beta-Ag2Te (P21/c): calculated and measured properties

Mean speed of sound. In the lab it is 1.36 km/s (polycrystal, 98% dense, average of measured longitudinal and transverse speeds). Calculations give 1.55 km/s with r²SCAN.

Bulk modulus. Measurements give 66.48 GPa (monoclinic beta-Ag2Te, powder, 300 K, high-pressure XRD). Calculations give 60 GPa with r2SCAN+rVV10, 49.24 GPa with SevenNet-0 (machine-learned potential), 57.5 GPa with r²SCAN, 70.75 GPa with PBEsol, 66.2 GPa with PET-OMAD-S (machine-learned potential) and 78.85 GPa with LDA.

Density. Measurements give 8.5 g/cm³ (hessite), 8.41 g/cm³ (α, monoclinic), 8.4 g/cm³ (hessite, monoclinic, specific gravity of mineral) and 8.405 g/cm³ (hessite, III, monoclinic, 298 K, X-ray density). Calculations give 8.242 g/cm³ with r²SCAN, 8.13 g/cm³ with HSE06, 8.71 g/cm³ with PBEsol, 8.24 g/cm³ with r2SCAN+rVV10, 8.23 g/cm³ with r2SCANh and 8.1 g/cm³ with PBE.